Calculated properties

| Crystal | Space group | Case | Theory | Remark | Result | expt. |
|---|---|---|---|---|---|---|
| NbVGa6 | C2/m | +4.5% shear strain between [100] and [010] | PBE | - | electronic DOS in a window of about ±0.2 eV centered on the Fermi energy 0.198 states/eV per atom | - |
| MoVSe₄ | P-6m2, no. 187 | - | PBE+D3(BJ) | - | magnetic moment 0.15 μB/atom | - |
| TaNbN2 | P-6 | -1.6% biaxial strain in the (0001) plane | PBE | - | electronic DOS in a window of about ±0.4 eV centered on the Fermi energy 0.125 states/eV per atom | - |
| CsLuTi2O6 | Amm2 | at 3 GPa | mBJ | - | computed minimum direct band gap 3.666 eV | - |
| WS₂ | - | two-dimensional structure | r²SCAN | - | VBM depth below vacuum 5.92 eV | - |
| HfMoCSi | R3m | - | LDA | - | electronic DOS in a window of about ±0.2 eV centered on the Fermi energy 0.365 states/eV per atom; average band velocity magnitude at EF 3.374 10⁵ m/s | - |
| AlSi₂NbO₈ | I-4m2, no. 119 | - | HSEsol | - | computed minimum direct band gap 5.176 eV | - |
| Y₃Au₃Sb₄ | I-43d, no. 220 | biaxially strained by -2.4% in the (001) plane | PBEsol | - | hole conductivity effective mass (directional harmonic mean) 0.848 m0; strain energy Es 14.14 meV atom⁻¹; half-trace of the in-plane stress tensor (compression negative) -4.096 GPa | - |
| InGa₂P₂As | P3m1, no. 156 | - | r²SCAN | - | electron band mass 0.08 m0 | - |
| Si₂GeN₄ | P2₁/m, no. 11 | uniaxial [010] strain of -1% | GFN1-xTB (tight binding) | - | hole conductivity effective mass (directional harmonic mean) 2.098 m0; strain energy Es 1.125 meV atom⁻¹; uniaxial stress (+ tensile, − compressive) -3.059 GPa | - |
| ZrO₂ | P4₂/nmc, no. 137 | biaxially strained by -2% in the (001) plane | r²SCAN | - | computed minimum direct band gap 4.868 eV | ZrO2 (tetragonal, P42/nmc): smallest direct gap = 5.87 eV (film, nanostructure, 5 nm layers in Al2O3 nanolaminate, Al2O3 absorption subtracted, optical transmission and reflection) |
| ordered PbS₀.₅Se₀.₅ | - | two-dimensional structure, +2% in-plane biaxial strain | LDA | - | mean distance to the closest neighbouring atom 2.697 angstrom; out-of-plane distance between the outermost atoms 2.827 angstrom; shortest S nearest-neighbour distance 2.636 angstrom; d_max from S to its first coordination shell 2.990 angstrom | - |
| ordered W₀.₂₅Mo₀.₇₅N | P6₃mc, no. 186 | at 5 GPa | PBEsol | - | mean atomic volume 9.7 A^3/atom | - |
| In₃Sn | Cmmm, no. 65 | biaxially strained by -0.75% in the (010) plane | PBE | without LO-TO splitting | highest Γ-point phonon frequency 108 cm⁻¹ | - |
| Al₆S₇ | P2₁/m, no. 11 | - | PBE | doubtful: it includes the strain energy of another functional's geometry | formation energy from the elements -0.84 eV/atom | - |
| Nb2AsP | Imm2 | +3% uniaxial strain along [010], other dimensions held | PBE | - | electronic DOS in a window of about ±0.2 eV centered on the Fermi energy 0.179 states/eV per atom | - |
| Ru₄Ir₃ | R-3m, no. 166 | - | LDA | - | electronic DOS in a window of about ±0.2 eV centered on the Fermi energy 0.920 states/eV per atom | - |
| NbRu2Ti | Fm-3m | - | SevenNet-0 (machine-learned potential) | - | mean atomic volume 15.4 A^3/atom | - |
| ordered SrZr₀.₅Ti₀.₅O₃ | I4/m, no. 87 | at 4 GPa | rigid-ion Morse (force field) | - | mean atomic volume 12.8 A^3/atom | - |
| AgSn2 | P6/mmm | on the lattice of AgBi2 | WC | - | electronic DOS in a window of about ±0.2 eV centered on the Fermi energy 0.537 states/eV per atom; average band velocity magnitude at EF 8.082 10⁵ m/s | - |
| orthorhombic perovskite BaTiO₃ | - | - | HSE06 | - | computed minimum direct band gap 4.009 eV | BaTiO3 (tetragonal, P4mm): smallest direct gap = 3.05 eV (single crystal, 298 K, from k^2 extrapolation, optical absorption edge) |
| 6H-SiC | - | - | PET-OMAD-S (machine-learned potential) | - | bulk elastic modulus 213 GPa | bulk modulus = 226 GPa (6H polytype, single crystal, 300 K, single-crystal XRD in diamond anvil cell) |
| ordered Ba₀.₅Sr₀.₅Ga₂Te₄ | C2, no. 5 | - | PET-OMat-S (machine-learned potential) | - | formation energy from the elements -0.76 eV/atom | - |
| β-Zr₂N₂S | - | uniaxial [1-100] strain of +1.5% | r²SCAN | without LO-TO splitting | highest Γ-point phonon frequency 650 cm⁻¹ | - |